WRuCo6 (space group P-6m2) by PBEsol => volume 11.0 Å³/atom
In3P2As (space group Imm2) by PET-MAD-S 1.6 (machine-learned potential) => lowest optical phonon at the zone centre (negative if imaginary) 60.31 cm⁻¹
RuNiCo (space group P3m1), in the unit cell of RuIrCo by PBEsol (remark: doubtful) => calculated band gap 0.00 eV
SnSi3CGe3 (space group Amm2) by PW91+SOC => calculated band gap 0.00 eV
KScTi2O6 (space group Pmm2) by PBE (remark: doubtful) => hole mass (harmonic mean over directions) 2.362 m_e
CaSc2Si2O8 (space group P-3c1) by vdW-DF-cx => mean electron effective mass 0.52 m_e
Pt (space group Fm-3m) by GFN1-xTB (tight binding) => elastic constant C11 198.3 GPa, elastic constant C12 187.3 GPa, elastic constant C44 -15.27 GPa; vs experiment: C11 347 GPa (cubic, single crystal, 298 K), C12 251 GPa (fcc), C44 76.5 GPa (fcc)
Ba2SmPaO6 (space group Fm-3m) by PBEsol => lattice constant a 8.824 Å, density 7.270 g/cm³, mean distance to the nearest neighbour 2.356 Å; vs experiment: a = 8.792 Å (X-ray powder camera)
TiCu (space group Amm2), uniaxial strain ε = -2% along [100] by r2SCAN => volume 14.2 Å³/atom; vs experiment: unstrained TiCu (P4/mmm): volume 14.08 Å³/atom (diffraction)
In2O3 (space group P-3m1) by GW (G₀W₀@PBE) => calculated smallest direct gap 1.399 eV; vs experiment: In2O3 (cubic, Ia-3): band gap 2.8 eV (direct)
alpha-Cs3Sb2Cl9 (space group P321), at 2 GPa by PBEsol => lattice constant a 7.212 Å, lattice constant c 8.970 Å, density 3.951 g/cm³, mean distance to the nearest neighbour 2.779 Å, shortest distance from Cl to its first shell of neighbours 2.498 Å, longest distance from Cl to its first shell of neighbours 2.715 Å; vs experiment: Cs3Sb2Cl9 (P321) at ambient pressure: a = 7.633, c = 9.345 Å (diffraction)
Sr2ScTaO6 (space group Amm2), [001], [100] shear strain component = +3.6% by PBEsol (remark: doubtful: the cell may not be fully relaxed) => calculated smallest direct gap 1.422 eV
ThCr2Si2 (space group I4/mmm), +1% biaxial strain in the (001) plane by PBEsol => strain normal to the (001) plane -0.999 %
GeSn4S2Te3 (space group I4mm), at 0.5 GPa by r2SCAN => volume 28.7 Å³/atom
beryllium (space group P63/mmc) by PBEsol => bulk modulus 124 GPa; vs experiment: bulk modulus 115 GPa (hcp)
VWC2 (space group P-6m2) by PBE => formation energy -0.17 eV/atom